Simulation summary

crystal & space group & system & theory & remark & result & experimental value \\
\hline
HfNbO₄ & Pc & - & SevenNet-l3i5 (machine-learned potential) & - & Voigt–Reuss–Hill shear modulus 64.73 GPa; E$_{Hill}$ 173.6 GPa; Hill-averaged Poisson ratio 0.341; polycrystalline P-wave velocity 5.787 km/s; aggregate shear-wave velocity V$_{S}$ 2.841 km/s; Debye temperature Θ$_{D}$ from the average sound velocity 419.9 K & - \\
AuPd$_{6}$Fe & No. 123 & - & EAM (force field) & - & Voigt–Reuss–Hill shear modulus 48.64 GPa; E$_{Hill}$ 134.4 GPa; elastic stiffness coefficient c$_{11}$ 228.6 GPa; elastic stiffness coefficient c$_{12}$ 170.7 GPa; elastic stiffness coefficient c$_{13}$ 170.4 GPa; elastic stiffness coefficient c$_{33}$ 220.4 GPa & - \\
anti-La2O3-type Mg$_{3}$Sb$_{2}$ & - & - & LAK & - & Voigt–Reuss–Hill shear modulus 15.12 GPa; E$_{Hill}$ 40.61 GPa; elastic stiffness coefficient c$_{11}$ 78.61 GPa; elastic stiffness coefficient c$_{12}$ 37.46 GPa; elastic stiffness coefficient c$_{13}$ 18.03 GPa & shear modulus = 15.7 GPa (resonant ultrasound spectroscopy), Young's modulus = 41 GPa (approximate value) \\
WGaN$_{2}$ & No. 194 & - & SevenNet-l3i5 (machine-learned potential) & - & Voigt–Reuss–Hill shear modulus 58.92 GPa; E$_{Hill}$ 169.4 GPa; elastic stiffness coefficient c$_{11}$ 558.3 GPa; elastic stiffness coefficient c$_{12}$ 378.3 GPa; elastic stiffness coefficient c$_{13}$ 378.9 GPa; elastic stiffness coefficient c$_{33}$ 682.1 GPa & - \\
aluminum arsenide & - & - & r2SCAN & - & Voigt–Reuss–Hill shear modulus 45.25 GPa; E$_{Hill}$ 113.4 GPa; elastic stiffness coefficient c$_{11}$ 117.6 GPa; elastic stiffness coefficient c$_{12}$ 55.90 GPa; elastic stiffness coefficient c$_{44}$ 58.52 GPa & shear modulus = 42.4 GPa, Young's modulus = 116 GPa, C11 = 119.9 GPa (zincblende), C12 = 57 GPa, C44 = 57.2 GPa (zinc blende, 300 K) \\
Zn$_{3}$W & No. 221 & - & SevenNet-0 (machine-learned potential) & - & Voigt–Reuss–Hill shear modulus 35.78 GPa; E$_{Hill}$ 98.97 GPa; elastic stiffness coefficient c$_{11}$ 175.3 GPa; elastic stiffness coefficient c$_{12}$ 124.2 GPa; elastic stiffness coefficient c$_{44}$ 44.81 GPa; Hill-averaged Poisson ratio 0.383 & - \\
ordered Sn$_{0.5}$Ge$_{0.5}$S & No. 123 & - & MACE-MPA-0 (machine-learned potential) & - & Voigt–Reuss–Hill shear modulus 26.08 GPa; E$_{Hill}$ 69.22 GPa; elastic stiffness coefficient c$_{11}$ 98.97 GPa; elastic stiffness coefficient c$_{12}$ 71.51 GPa; elastic stiffness coefficient c$_{13}$ 27.53 GPa; elastic stiffness coefficient c$_{33}$ 148.9 GPa & - \\
BaKI$_{2}$Br & No. 123 & - & AM05 & - & Voigt–Reuss–Hill shear modulus 4.76 GPa; E$_{Hill}$ 12.81 GPa; elastic stiffness coefficient c$_{11}$ 32.97 GPa; elastic stiffness coefficient c$_{12}$ 3.78 GPa; elastic stiffness coefficient c$_{13}$ 3.13 GPa & - \\
rocksalt aluminum nitride & - & - & LDA & - & Voigt–Reuss–Hill shear modulus 250.1 GPa; E$_{Hill}$ 575.8 GPa; elastic stiffness coefficient c$_{11}$ 493.7 GPa; elastic stiffness coefficient c$_{12}$ 165.8 GPa; elastic stiffness coefficient c$_{44}$ 332.0 GPa & AlN (P63mc): shear modulus = 131 GPa (ceramic, average over several tests, plate impact tests), Young's modulus = 340 GPa (98% AlN ceramic) \\
GaBP$_{2}$ & No. 115 & - & PBE & - & Voigt–Reuss–Hill shear modulus 81.99 GPa; E$_{Hill}$ 196.5 GPa; elastic stiffness coefficient c$_{11}$ 222.1 GPa; elastic stiffness coefficient c$_{12}$ 30.31 GPa; elastic stiffness coefficient c$_{13}$ 64.62 GPa & - \\
MnMg$_{5}$Se$_{2}$Te$_{4}$ & No. 8 & - & MACE-MPA-0 (machine-learned potential) & - & Voigt–Reuss–Hill shear modulus 13.21 GPa; E$_{Hill}$ 35.50 GPa & - \\
In$_{5}$CuS$_{4}$Se$_{4}$ & No. 35 & - & PET-OMat-S+D3(BJ) (machine-learned potential) & - & Voigt–Reuss–Hill shear modulus 17.99 GPa; E$_{Hill}$ 46.13 GPa; Hill-averaged Poisson ratio 0.282; polycrystalline P-wave velocity 3.452 km/s; aggregate shear-wave velocity V$_{S}$ 1.902 km/s; Debye temperature Θ$_{D}$ from the average sound velocity 213.6 K & - \\
Mn3ZnSSe3 & Pm & - & PET-OMat-S (machine-learned potential) & - & Voigt–Reuss–Hill shear modulus 16.23 GPa; E$_{Hill}$ 44.11 GPa & - \\
NiZn & P4/mmm & on the lattice of PdZn & PET-OMat-S (machine-learned potential) & - & Voigt–Reuss–Hill shear modulus 28.31 GPa; E$_{Hill}$ 70.48 GPa; elastic stiffness coefficient c$_{11}$ 77.22 GPa; elastic stiffness coefficient c$_{12}$ 18.30 GPa; elastic stiffness coefficient c$_{13}$ 41.36 GPa; elastic stiffness coefficient c$_{33}$ 57.90 GPa & - \\
zinc oxide & No. 136 & - & PET-MAD-S 1.6+D3(BJ) (machine-learned potential) & - & Voigt–Reuss–Hill shear modulus 32.97 GPa; E$_{Hill}$ 91.69 GPa; relative energy vs. the sphalerite-type polymorph 29.53 meV/atom; Hill-averaged Poisson ratio 0.391; polycrystalline P-wave velocity 5.754 km/s; aggregate shear-wave velocity V$_{S}$ 2.438 km/s & ZnO (P63mc): longitudinal speed of sound = 6.33 km/s, transverse speed of sound = 2945 m/s, or 2.945 km/s (single crystal, thickness shear mode); ZnO (hexagonal, P63mc): Poisson's ratio = 0.358 (293 K, polycrystal average from single-crystal data); ZnO (wurtzite, P63mc): Young's modulus = 124 GPa (Voigt average from measured single-crystal stiffnesses); ZnO (zincite, P63mc): shear modulus = 46.8 GPa (single crystal, 298 K) \\
cesium lead iodide & No. 221 & - & PBEsol & - & Voigt–Reuss–Hill shear modulus 7.57 GPa; E$_{Hill}$ 19.84 GPa; elastic stiffness coefficient c$_{11}$ 42.95 GPa; elastic stiffness coefficient c$_{12}$ 4.65 GPa; elastic stiffness coefficient c$_{44}$ 3.59 GPa; Hill-averaged Poisson ratio 0.310 & - \\
GaAlP2 & R3m & on the lattice of GaAlAs2 & PBEsol & - & Voigt–Reuss–Hill shear modulus 43.34 GPa; E$_{Hill}$ 98.85 GPa; elastic stiffness coefficient c$_{11}$ 108.5 GPa; elastic stiffness coefficient c$_{12}$ 17.18 GPa; elastic stiffness coefficient c$_{13}$ 11.61 GPa & - \\
HfTa2Fe & P4/mmm & - & PET-OMat-S (machine-learned potential) & - & Voigt–Reuss–Hill shear modulus 51.82 GPa; E$_{Hill}$ 140.4 GPa; elastic stiffness coefficient c$_{11}$ 264.1 GPa; elastic stiffness coefficient c$_{12}$ 122.9 GPa; elastic stiffness coefficient c$_{13}$ 128.1 GPa; elastic stiffness coefficient c$_{33}$ 186.5 GPa & - \\
Cs2RbCl3 & I4/mmm & - & PBE & - & Voigt–Reuss–Hill shear modulus 6.43 GPa; E$_{Hill}$ 16.50 GPa; elastic stiffness coefficient c$_{11}$ 20.73 GPa; elastic stiffness coefficient c$_{12}$ 12.18 GPa; elastic stiffness coefficient c$_{13}$ 5.05 GPa & - \\
AlGaInSb$_{3}$ & No. 156 & - & PBEsol & doubtful & Voigt–Reuss–Hill shear modulus 20.54 GPa; E$_{Hill}$ 54.01 GPa; elastic stiffness coefficient c$_{11}$ 76.01 GPa; elastic stiffness coefficient c$_{12}$ 43.28 GPa; elastic stiffness coefficient c$_{13}$ 26.52 GPa; elastic stiffness coefficient c$_{33}$ 92.66 GPa & - \\
Al$_{2}$Zn$_{2}$CdO$_{6}$ & No. 160 & - & SevenNet-0 (machine-learned potential) & - & Voigt–Reuss–Hill shear modulus 38.48 GPa; E$_{Hill}$ 106.3 GPa; elastic stiffness coefficient c$_{11}$ 191.1 GPa; elastic stiffness coefficient c$_{12}$ 128.7 GPa; elastic stiffness coefficient c$_{13}$ 107.7 GPa; elastic stiffness coefficient c$_{33}$ 283.5 GPa & - \\
ordered Ga$_{0.5}$In$_{0.5}$Sb & No. 156 & - & PBE & - & Voigt–Reuss–Hill shear modulus 22.19 GPa; E$_{Hill}$ 56.10 GPa; elastic stiffness coefficient c$_{11}$ 70.55 GPa; elastic stiffness coefficient c$_{12}$ 26.70 GPa; elastic stiffness coefficient c$_{13}$ 18.97 GPa; elastic stiffness coefficient c$_{33}$ 86.37 GPa & - \\
Ga$_{7}$N$_{2}$P$_{3}$As$_{2}$ & No. 44 & - & GFN1-xTB (tight binding) & - & Voigt–Reuss–Hill shear modulus 36.66 GPa; E$_{Hill}$ 93.63 GPa; Hill-averaged Poisson ratio 0.277; hardness (Vickers, empirical estimate) 5.535 GPa; polycrystalline P-wave velocity 5.115 km/s; aggregate shear-wave velocity V$_{S}$ 2.840 km/s & - \\
AlGa$_{2}$ScO$_{6}$ & No. 8 & - & MACE-MPA-0 (machine-learned potential) & - & Voigt–Reuss–Hill shear modulus 72.49 GPa; E$_{Hill}$ 187.8 GPa; Hill-averaged Poisson ratio 0.295; polycrystalline P-wave velocity 7.370 km/s; aggregate shear-wave velocity V$_{S}$ 3.974 km/s; Debye temperature Θ$_{D}$ from the average sound velocity 591.7 K & - \\
zinc hexafluorozirconate & No. 225 & - & r2SCAN+rVV10 & - & Voigt–Reuss–Hill shear modulus 33.80 GPa; E$_{Hill}$ 90.40 GPa; elastic stiffness coefficient c$_{11}$ 199.4 GPa; elastic stiffness coefficient c$_{12}$ 39.27 GPa; elastic stiffness coefficient c$_{44}$ 17.29 GPa & - \\
Hg$_{7}$CdS$_{6}$Te$_{2}$ & No. 156 & - & Stillinger-Weber (force field) & - & Voigt–Reuss–Hill shear modulus 20.61 GPa; E$_{Hill}$ 55.38 GPa; elastic stiffness coefficient c$_{11}$ 85.00 GPa; elastic stiffness coefficient c$_{12}$ 45.39 GPa; elastic stiffness coefficient c$_{13}$ 43.46 GPa; elastic stiffness coefficient c$_{33}$ 96.02 GPa & - \\
TiMg$_{4}$N$_{4}$ & No. 215 & - & PET-MAD-S 1.6 (machine-learned potential) & - & Voigt–Reuss–Hill shear modulus 82.75 GPa; E$_{Hill}$ 204.7 GPa; elastic stiffness coefficient c$_{11}$ 246.5 GPa; elastic stiffness coefficient c$_{12}$ 71.10 GPa; elastic stiffness coefficient c$_{44}$ 79.60 GPa; Hill-averaged Poisson ratio 0.237 & - \\
Al$_{5}$Cu & No. 167 & - & MACE-MPA-0 (machine-learned potential) & - & Voigt–Reuss–Hill shear modulus 17.73 GPa; E$_{Hill}$ 49.56 GPa; elastic stiffness coefficient c$_{11}$ 113.9 GPa; elastic stiffness coefficient c$_{12}$ 74.02 GPa; elastic stiffness coefficient c$_{13}$ 62.53 GPa; elastic stiffness coefficient c$_{33}$ 103.7 GPa & - \\
γ-copper(I) bromide & - & - & PBE+D3 & - & Voigt–Reuss–Hill shear modulus 11.03 GPa; E$_{Hill}$ 30.93 GPa; elastic stiffness coefficient c$_{11}$ 60.75 GPa; elastic stiffness coefficient c$_{12}$ 48.91 GPa; elastic stiffness coefficient c$_{44}$ 16.70 GPa & C11 = 43.5 GPa, C12 = 34.9 GPa, C44 = 14.7 GPa \\
NbGaRb$_{4}$F$_{12}$ & No. 164 & - & PBEsol & - & Voigt–Reuss–Hill shear modulus 5.12 GPa; E$_{Hill}$ 13.67 GPa; elastic stiffness coefficient c$_{11}$ 39.66 GPa; elastic stiffness coefficient c$_{12}$ 13.67 GPa; elastic stiffness coefficient c$_{13}$ 6.84 GPa & - \\
cadmium iodide & No. 166 & - & LDA & - & Voigt–Reuss–Hill shear modulus 11.18 GPa; E$_{Hill}$ 28.65 GPa; elastic stiffness coefficient c$_{11}$ 50.86 GPa; elastic stiffness coefficient c$_{12}$ 18.00 GPa; elastic stiffness coefficient c$_{13}$ 11.22 GPa & CdI2 (CdI2 type, P-3m1): shear modulus = 8.51 GPa (298 K, Hill average of single-crystal elastic constants, Brillouin scattering) \\
Pd$_{3}$Sn & No. 221 & on the lattice of CoPd3 & MACE-MPA-0 (machine-learned potential) & - & Voigt–Reuss–Hill shear modulus 91.82 GPa; E$_{Hill}$ 247.8 GPa; elastic stiffness coefficient c$_{11}$ 347.1 GPa; elastic stiffness coefficient c$_{12}$ 237.4 GPa; elastic stiffness coefficient c$_{44}$ 129.7 GPa; Hill-averaged Poisson ratio 0.349 & - \\